Simulation summary

compound	symmetry	case	functional	remark	result	experimental value
monoclinic titanium tin molybdenum sulfide Ti<sub>2</sub>SnMoS<sub>8</sub>	C2/m, No. 12	+5.4% shear, axes [010] and [100]	PET-MAD-S 1.6 (machine-learned potential)	-	elastic strain energy 6.704 meV/atom; shear stress component 1.913 GPa	-
monoclinic hafnium zirconium titanium oxide HfZrTi<sub>2</sub>O<sub>8</sub>	Cm, No. 8	+1.12% shear, axes [010] and [100]	GGA-PBEsol	doubtful	harmonic average of the effective mass of holes over crystal directions 4.479 m₀	-
monoclinic GeSi<sub>3</sub>C<sub>3</sub>Sn	Cm, No. 8	-0.5% equibiaxial strain in (100)	GGA-PBE	-	D(E) averaged from about 0.2 eV below to about 0.2 eV above E<sub>F</sub> 0.124 states/eV per atom; elastic strain energy 0.781 meV/atom; ⟨σ<sub>∥</sub>⟩ (tension positive) -1.645 GPa	-
trigonal ZrSSe	P3m1, No. 156	-	PBE+D3(BJ)	-	harmonic average of the effective mass of holes over crystal directions 0.319 m₀; arithmetic mean of the Voigt and Reuss shear moduli 27.46 GPa; Hill-averaged Young's modulus 66.66 GPa; elastic tensor component C<sub>11</sub> 125.0 GPa; elastic tensor component C<sub>12</sub> 25.30 GPa	-
IrCu5MoW	Amm2, #38	-	GGA-PBEsol	-	E<sub>form</sub> 0.24 eV/atom	-
orthorhombic lutetium indium nitride LuIn<sub>2</sub>N<sub>3</sub>	Immm, No. 71	-	MACE-MPA-0 (machine-learned potential)	-	volume 13.0 Å^3/atom	-
trigonal HfSeTe	P3m1, No. 156	-	r²SCAN+rVV10	doubtful: it includes the strain energy of another functional's geometry	E<sub>form</sub> -1.25 eV/atom	-
trigonal In<sub>3</sub>GaSe<sub>3</sub>S	P3m1, No. 156	-3% equibiaxial strain in (0001)	B3LYP	-	calculated E<sub>g</sub> (direct) 2.178 eV	-
trigonal InGa<sub>2</sub>SbBi<sub>2</sub>	P3m1, No. 156	-0.75% equibiaxial strain in (0001)	vdW-DF-cx	-	volume 33.4 Å^3/atom	-
Y<sub>2</sub>CdS<sub>4</sub> thiospinel	-	+1% equibiaxial strain in (001)	LDA	-	calculated E<sub>g</sub> (direct) 0.760 eV	-
gamma-silver sulfide iodide	-	-	vdW-DF-cx	-	harmonic average of the effective mass of holes over crystal directions 0.877 m₀	-
monoclinic hafnium niobium chromium nitride Hf<sub>3</sub>Nb<sub>3</sub>CrN<sub>7</sub>	Cm, No. 8	+1.5% equibiaxial strain in (010)	SCAN	-	volume 11.2 Å^3/atom	-
trigonal LaLuO<sub>3</sub> (lanthanum lutetium oxide)	P3m1, No. 156	+4.5% shear, axes [0001] and [1-100]	GGA-PBEsol	-	calculated E<sub>g</sub> 3.99 eV	LaLuO3 (Pnma): optical gap 5.6 eV (at an unstated temperature, on a single crystal)
trigonal Sn<sub>4</sub>C<sub>9</sub>Si<sub>3</sub>	P3m1, No. 156	-	rVV10	-	volume 13.3 Å^3/atom	-
tetragonal AlNbO<sub>4</sub> (aluminium niobate)	I4<sub>1</sub>/a, No. 88	-	SevenNet-l3i5 (machine-learned potential)	-	E<sub>form</sub> -2.66 eV/atom	-
V<sub>2</sub>O<sub>5</sub> (vanadia)	-	atomically thin sheet, +1.5% uniaxial strain along the shortest lattice vector	GGA-PBE	-	EA 6.72 eV	-